DFT results

layered perovskite K2La2Ti3O10; GGA-PBE; atomic volume: 13.5 Å3/atom
AuCuSnBi (P2/m, no. 10), +0.8% [010] uniaxial strain; GGA-PBE; atomic volume: 22.9 Å3/atom
ZnSnN2 (P3m1); GGA-PBEsol; atomic volume: 13.4 Å3/atom
ZrRuSi (P-62m, no. 189); PET-MAD-S 1.6 (machine-learned potential); atomic volume: 15.8 Å3/atom; vs lab value: volume 15.78 Å³/atom (diffraction)
NaCl-type lanthanum nitride; GGA-PBEsol; atomic volume: 18.3 Å3/atom; vs lab value: volume 18.30 Å³/atom (diffraction)
AlGa4P3As2 (R3m); AM05; atomic volume: 21.7 Å3/atom
B2 PdIn; MACE-MPA-0 (machine-learned potential); atomic volume: 17.8 Å3/atom
Co2VSi (Fm-3m); RPBE; atomic volume: 11.7 Å3/atom